r²SCAN predicts that PtCu3 (P4/nmm) (+1.2% biaxial strain in the (001) plane) has a lattice constant a of 2.756 Å, a lattice constant c of 13.21 Å, a density of 12.77 g/cm³, a mean distance to the nearest neighbour of 2.513 Å, a shortest distance from Pt to its first shell of neighbours of 2.617 Å and a longest distance from Pt to its first shell of neighbours of 2.826 Å.
r2SCAN+D3(BJ) gives Sc2Si4O11 (P-1) (under uniaxial strain of +0.8% in the [100] direction) a lattice constant a of 5.331 Å, a lattice constant b of 5.287 Å, a lattice constant c of 9.813 Å, a density of 2.580 g/cm³, a mean distance to the nearest neighbour of 1.666 Å and a shortest distance from Sc to its first shell of neighbours of 1.817 Å.
GGA-PBEsol predicts that Sr4NbSb3O14 (Cm) (under biaxial strain of -2% in the (001) plane) has a lattice constant a of 26.90 Å, a lattice constant b of 3.876 Å, a lattice constant c of 5.760 Å, a density of 5.710 g/cm³, a mean distance to the nearest neighbour of 2.031 Å and a shortest distance from O to its first shell of neighbours of 1.882 Å.
GGA-PBEsol predicts that PtSTe (F-43m) has a lattice constant a of 10.58 Å, a density of 7.953 g/cm³ and a mean distance to the nearest neighbour of 2.485 Å.
r²SCAN predicts that Ti5Ni3 (P4/mmm) (under biaxial strain of -1.2% in the (001) plane) has a lattice constant a of 2.940 Å, a lattice constant c of 13.11 Å, a density of 6.089 g/cm³, a mean distance to the nearest neighbour of 2.592 Å, a shortest distance from Ti to its first shell of neighbours of 2.543 Å and a longest distance from Ti to its first shell of neighbours of 3.435 Å.
r²SCAN gives MgSnZn2O4 (Pmm2) a lattice constant a of 3.387 Å, a lattice constant b of 7.049 Å, a lattice constant c of 4.649 Å, a density of 5.054 g/cm³ and a mean distance to the nearest neighbour of 2.002 Å.
r2SCAN+D3(BJ) gives WMo2S2Te4 (P3m1) (under uniaxial strain of -1% in the [11-20] direction) a lattice constant a of 3.390 Å, a lattice constant c of 21.07 Å, a density of 7.574 g/cm³, a mean distance to the nearest neighbour of 2.612 Å, a shortest distance from W to its first shell of neighbours of 2.455 Å and a longest distance from W to its first shell of neighbours of 2.467 Å.
GGA-PBEsol gives Ti2NbCo3 (Amm2) (at 10 GPa) a lattice constant a of 4.195 Å, a lattice constant b of 2.619 Å, a lattice constant c of 13.76 Å, a density of 8.030 g/cm³, a mean distance to the nearest neighbour of 2.453 Å and a shortest distance from Ti to its first shell of neighbours of 2.381 Å.
r²SCAN predicts that SnGeSe2 (C2/m) (under uniaxial strain of +2% in the [0001] direction) has a lattice constant a of 7.069 Å, a lattice constant b of 4.083 Å, a lattice constant c of 7.270 Å, a density of 5.843 g/cm³, a mean distance to the nearest neighbour of 2.883 Å and a shortest distance from Sn to its first shell of neighbours of 2.989 Å.
r²SCAN gives LiAgBi2Se4 (P2/m) a lattice constant a of 7.057 Å, a lattice constant b of 4.142 Å, a lattice constant c of 7.175 Å, a density of 7.154 g/cm³, a mean distance to the nearest neighbour of 2.883 Å and a β of the conventional cell of 110.1 °.
r²SCAN predicts that Sb2Ga2S5Se (C2) (remark: doubtful) has a lattice constant a of 11.07 Å.
GGA-PBEsol gives MgFeCl6 (R-3) (spin polarization neglected) a lattice constant a of 5.874 Å, a lattice constant c of 15.75 Å, a density of 3.099 g/cm³ and a mean distance to the nearest neighbour of 2.256 Å.
HSE06 predicts that La3O4At (P4/mmm) has a lattice constant a of 4.146 Å, a lattice constant c of 9.973 Å, a density of 6.690 g/cm³ and a mean distance to the nearest neighbour of 2.525 Å.
Experiment gives UNi2Sn (Fm-3m) a = 6.485 Å. r²SCAN gives UNi2Sn (Fm-3m) a lattice constant a of 6.422 Å, a density of 11.89 g/cm³ and a mean distance to the nearest neighbour of 2.781 Å.
r²SCAN gives Zr2IrCo (R-3m) a lattice constant a of 4.607 Å, a lattice constant c of 11.30 Å, a density of 10.40 g/cm³ and a mean distance to the nearest neighbour of 2.821 Å.
HSE06 predicts that HfSn3S7Se (R3m) (under biaxial strain of -1.6% in the (0001) plane) has a lattice constant a of 7.326 Å, a lattice constant c of 18.08 Å, a density of 4.967 g/cm³, a mean distance to the nearest neighbour of 2.563 Å, a shortest distance from S to its first shell of neighbours of 2.545 Å and a longest distance from S to its first shell of neighbours of 2.568 Å.
HSE06 predicts that Cd2Zn4S2TeSe3 (Cm) has a lattice constant a of 21.42 Å, a lattice constant b of 4.129 Å, a lattice constant c of 7.146 Å, a density of 5.099 g/cm³, a mean distance to the nearest neighbour of 2.448 Å and a β of the conventional cell of 109.5 °.
r²SCAN gives Ni2GaS3 (Cm) a lattice constant a of 6.214 Å, a lattice constant b of 10.73 Å, a lattice constant c of 6.155 Å, a density of 4.778 g/cm³, a mean distance to the nearest neighbour of 2.178 Å and a β of the conventional cell of 106.3 °.
GGA-PBEsol predicts that Ti2Rh4Ni2B (I4/mmm) has a lattice constant a of 5.515 Å, a lattice constant c of 7.361 Å, a density of 9.427 g/cm³ and a mean distance to the nearest neighbour of 2.130 Å.
As measured, C10H10F6IN2P (C2/m) has a = 13.683, b = 6.749, c = 8.405 Å (single crystal, 170 K, single-crystal X-ray diffraction, on the paper's own axes). r2SCAN+D3(BJ) gives C10H10F6IN2P (C2/m) a lattice constant a of 13.63 Å, a lattice constant c of 8.161 Å, a density of 2.026 g/cm³, a mean distance to the nearest neighbour of 1.263 Å and a β of the conventional cell of 105.6 °.
Experiment gives unstrained MgF2 (rutile, P42/mnm) a = 4.64, c = 3.06 Å. Experiment gives unstrained MgF2 (sellaite, P42/mnm) a density of 3.15 g/cm³ (298 K). r²SCAN predicts that tetragonal magnesium fluoride (under biaxial strain of -1% in the (001) plane) has a lattice constant a of 4.559 Å, a lattice constant c of 3.055 Å, a density of 3.259 g/cm³, a mean distance to the nearest neighbour of 1.954 Å, a shortest distance from Mg to its first shell of neighbours of 1.954 Å and a longest distance from Mg to its first shell of neighbours of 1.986 Å.
When C10H11NTe (P-1) is measured, a = 7.886, b = 8.385, c = 9.336 Å (single crystal, 294 K, single-crystal X-ray diffraction, on the paper's own axes). r2SCAN+D3(BJ) gives C10H11NTe (P-1) (at 1 GPa) a lattice constant a of 7.173 Å, a lattice constant b of 8.304 Å, a lattice constant c of 8.825 Å, a density of 2.034 g/cm³, a mean distance to the nearest neighbour of 1.169 Å and a shortest distance from C to its first shell of neighbours of 1.070 Å.
GGA-PBEsol gives Mn4Co8Sn3Si (R-3m) a lattice constant a of 4.110 Å, a lattice constant c of 40.44 Å, a density of 9.057 g/cm³ and a mean distance to the nearest neighbour of 2.442 Å.
Experimentally, Cu2ZnSiSe4 (Pmn21) has a = 7.83, b = 6.737, c = 6.449 Å (295 K, X-ray powder diffraction, on the paper's own axes) and a density of 5.22 g/cm³ (orthorhombic). HSE06 gives wurtzstannite copper zinc silicon selenide a lattice constant a of 7.770 Å, a lattice constant b of 6.830 Å, a lattice constant c of 6.480 Å, a density of 5.181 g/cm³, a mean distance to the nearest neighbour of 2.342 Å and a shortest distance from Zn to its first shell of neighbours of 2.446 Å.